DFT results

When monoclinic Gd3SbO3 (C2/m) is calculated with PBE, the V/N is 19.6 Å³ per atom. In the lab, Gd3SbO3 (C2/m) shows a volume of 19.30 Å³/atom (293 K, diffraction).
When tetragonal MnFe2O3 (P-4m2) is calculated with r²SCAN+U, the V/N is 12.5 Å³ per atom.
When orthorhombic Rb2K7Cl9 (Amm2) is calculated with r²SCAN+rVV10, the V/N is 34.8 Å³ per atom.
When triclinic NbI4 (niobium tetraiodide) (P-1) (NM calculation) is calculated with r²SCAN+rVV10, the V/N is 36.4 Å³ per atom.